With HSE12s, we obtain for Au1 Cu1 I4 Rb1 Tl1 (C2, No. 5) (uniaxial [100] strain of +1%) (remark: without LO-TO splitting) an ω_max(Γ) of 239 cm-1.
Calculations on L10 NiFe (P4/mmm) (+1.5% uniaxial strain along [100]) with TPSS yield a mean atomic volume of 11.0 Å3/atom. Measurements on unstrained NiFe (P4/mmm) find a volume of 11.49 Å³/atom (diffraction).